Simulation summary

* Ni-Sn compound NiSn2 [#225]: PBEsol shear modulus (VRH average) 34.98 GPa, modulus of elasticity (Hill average) 93.50 GPa, C11 159.2 GPa, C12 63.35 GPa, C44 28.29 GPa, Poisson's ratio from the Hill-averaged bulk and shear moduli 0.337
* CdHg2Zn2Se5 [I-4m2], +2% biaxial strain in the (001) plane, other dimensions held: r²SCAN+SOC strain energy per atom 7.463 meV atom⁻¹, average in-plane normal stress (+ tensile, − compressive) 2.170 GPa
* NiO2 [P63mc], +0.75% biaxial strain in the (0001) plane: rVV10 (remark: doubtful: it relaxed to a cell whose proportions differ from the given one's by over 8%; without LO-TO splitting) highest phonon wavenumber at q = 0 (without LO–TO splitting) 621 1/cm
* Ag-Au-Al compound Ag2Au2Al [#12]: LDA formation energy from the elements -0.22 eV per atom
* Ba2AuO2Cl [#166], biaxially strained by +2% in the (11-20) plane: r2SCAN strain energy per atom 4.036 meV atom⁻¹, average in-plane normal stress (+ tensile, − compressive) 1.231 GPa
* ordered W0.375Mo0.625 [#5], same cell size and shape as Ta3Mo5: HSEsol calculated bandgap 0.00 eV
* TaWRu3 [Cmcm]: PBEsol average volume per atom 15.0 Å³ per atom
* ordered CaHg0.5Zn0.5S2 [#160]: PBEsol effective mass of electrons 0.18 mₑ
* AgSnBi [F-43m]: LDA average volume per atom 25.9 Å³ per atom
* Fe-Co-Ni compound FeCo2Ni5 [#10]: optB88-vdW mean density of states in a window of roughly ±0.4 eV centred on EF 1.206 states/eV per atom, spin polarization near the Fermi level -58.96 %, maximum spin magnetic moment on a single atom 2.604 μ_B
* Ta3HfC4 (tantalum hafnium carbide) [#47], same cell size and shape as Ta3TiC4: SOGGA mean density of states in a window of roughly ±0.2 eV centred on EF 0.302 states/eV per atom
* Al2SSe2 [Imm2], on the lattice of Ga2SSe2: r2SCAN frequency of the lowest Γ-point optical mode (negative values denote imaginary frequencies) 96.30 1/cm
* TaPt6Al [P4/mmm]: TM average volume per atom 15.0 Å³ per atom
* NaGaO2 [R-3m], +1% biaxial strain in the (0001) plane: HSE06 calculated bandgap 4.87 eV
* ordered CdS0.5Te0.5 [#115], ε_[100] = +3.6%, uniaxial: LDA average volume per atom 28.6 Å³ per atom
* Zn-In-Al compound ZnInAl3 [#8]: PET-OMAD-S (machine-learned potential) (remark: doubtful) frequency of the lowest Γ-point optical mode (negative values denote imaginary frequencies) 68.78 1/cm
* Pb3SnSeTe3 [#123], biaxially strained by +2% in the (001) plane: optB88-vdW (remark: doubtful: the gap is so narrow that the bands may be crossed or inverted) calculated bandgap 0.13 eV
* RaPbSe2 (radium lead selenide) [#166]: HSE06 calculated bandgap 2.12 eV
* Ca-Mg-Ag-Zn compound CaMgAg2Zn [#22]: MACE-MPA-0 (machine-learned potential) ω_max(Γ) of the simulation cell 206.4 1/cm
* AgInSiTe4 [I-4]: PBEsol C13 23.78 GPa, C33 44.52 GPa, C44 21.92 GPa, Poisson's ratio from the Hill-averaged bulk and shear moduli 0.268, polycrystalline longitudinal sound velocity 3.091 km s⁻¹, transverse wave speed cT in a polycrystalline solid 1.739 km s⁻¹
* Ca-Zr-Ir compound CaZr2Ir2 [#139]: LDA mean density of states in a window of roughly ±0.2 eV centred on EF 0.732 states/eV per atom
* KNa2P (potassium sodium phosphide) [#225]: PBEsol frequency of the lowest Γ-point optical mode (negative values denote imaginary frequencies) 125.6 1/cm, birefringence Δn (ne − no) 0.000
* Fe3Al2Si (iron aluminum silicide) [#164]: PET-OMat-S (machine-learned potential) average volume per atom 11.3 Å³ per atom
* Ta2PdSi2 (tantalum palladium silicide) [#71], same cell size and shape as Zr2PdSi2: PBEsol mean density of states in a window of roughly ±0.2 eV centred on EF 0.328 states/eV per atom
* Ir-Cu compound IrCu8 [#139]: PBEsol bulk elastic modulus 187 GPa
* Al2CO [P-4m2], -2% biaxial strain in the (001) plane: PET-OMAD-S (machine-learned potential) strain energy per atom 4.194 meV atom⁻¹, average in-plane normal stress (+ tensile, − compressive) -3.246 GPa
* Al2NP [#156], under 3 GPa pressure: MACE-MPA-0 (machine-learned potential) average volume per atom 14.9 Å³ per atom
* TeO2 [Fdd2], +2% uniaxial strain along [010]: HSEsol calculated direct gap Eg,dir 5.072 eV [experiment: unstrained TeO2 (alpha-TeO2 (paratellurite), P41212): smallest direct gap 3.79 eV (powder, diffuse reflectance spectroscopy)]
* ordered In0.5Al0.25Ga0.25S [#5]: TASK (remark: doubtful) directionally averaged hole effective mass (harmonic mean) 0.270 mₑ
* ordered W0.75Mo0.25Se2 [#187], biaxially strained by -2.4% in the (0001) plane: HSE06 calculated bandgap 1.48 eV
* NaAu3TiTe4 [P-43m]: PBEsol effective mass of electrons 0.27 mₑ
* CsRbK2I4 [P2/m]: BEEF-vdW formation energy from the elements -1.73 eV per atom